Compound; Space group; Functional; Remark; ΔEf [eV/atom]; experiment
lithium gallium carbide (LiGaC); F-43m, No. 216; r²SCAN; doubtful: two programs disagree under PBEsol; 0.0; -
Ta-W-Ru compound Ta4W2Ru3; P-3m1, No. 164; GGA-PBEsol; -; -0.1; -
La-Au-Zn compound LaAuZn; P-6m2, No. 187; GGA-PBEsol; -; -0.6; -
Sr2GaTaO6; I4/m; GGA-PBEsol; -; -2.9; -
La2Zr2O7 pyrochlore; -; r²SCAN; -; -3.8; formation enthalpy -4102 kJ/mol, or -3.865 eV/atom (powder, 298 K, high-temperature oxide melt drop solution calorimetry)
Hf-Ir compound HfIr3; Pm-3m, No. 221; r²SCAN; -; -0.8; -
strontium magnesium copper arsenide (Sr3Mg2Cu2As4); P-3m1, No. 164; vdW-DF3-opt1; -; -0.9; -
thallium strontium bromide (TlSrBr3); R3c, No. 161; r²SCAN; -; -1.9; -
magnesium hafnium zirconium nitride (Mg3Hf4Zr2N3); P-1, No. 2; GGA-PBEsol; -; -0.9; -
half-Heusler ZrRhBi; -; r²SCAN; -; -0.8; -
TiCuAl2; I-4m2; HSE; -; -0.2; -
Ag2 S1 Se1 Sn1 Te1; Cc, No. 9; PBEsol+D3(BJ); doubtful: it includes the strain energy of another functional's geometry; -0.1; -
potassium bismuth telluride (KBiTe2); R3m, No. 160; DFT-LDA; -; -0.6; -
strontium lanthanum yttrium oxide (Sr3LaY3O9); R3, No. 146; DFT-LDA; -; -3.5; -
ordered In0.2Al0.8Sb; R3m, No. 160; optB88-vdW; doubtful: it includes the strain energy of another functional's geometry; -0.2; -
P1 Si1 Te2 Zr2; P-4m2, No. 115; rVV10; -; -0.8; -
Cr-Au compound CrAu5; P4/mmm, No. 123; MACE-MPA-0 (machine-learned potential); not the ground state; 0.1; -
Y-Co-Zn-Al compound YCoZnAl2; I4mm, No. 107; DFT-LDA; -; -0.4; -
Ge2 Se5 Sn4 Te1; P3m1, No. 156; DFT-LDA; -; -0.3; -
Mo-Co-Rh-Ga compound MoCoRh5Ga; Pmmm, No. 47; DFT-LDA; -; -0.3; -
Ge1 O6 Si2; Cc, No. 9; r²SCAN; -; -2.6; -
Cr-Al-Ga compound CrAl3Ga; R-3m, No. 166; SCAN; -; 0.0; -
Zr6PdIn; Pm-3; GGA-PBEsol; -; -0.3; -
Au2Pd2In; C2/m; HSE; -; -0.4; -